Simulation summary

Compound, Space group, System, observed, Method, Result
Ba2MoO5, #107, -, -, DD-r2SCANH, calculated smallest direct gap 6.054 eV
rock-salt stannous selenide, #225, biaxially strained by +2.25% in the (111) plane, unstrained SnSe (Fm-3m): volume = 27.27 Å³/atom (diffraction), revM06, V/N 27.8 Å³/atom
CsPdC2N2Br, I4/mmm, at 2 GPa, -, LDA, V/N 21.7 Å³/atom
wurtzite zinc telluride, -, biaxially strained by -3% in the (11-20) plane, unstrained ZnTe (F-43m): hole mass = 0.65 m_e (298 K), r²SCAN, reciprocal of the direction-averaged inverse hole effective mass 0.314 m₀; strain energy per atom 15.80 meV per atom; mean in-plane normal stress in the tension-positive convention -2.901 GPa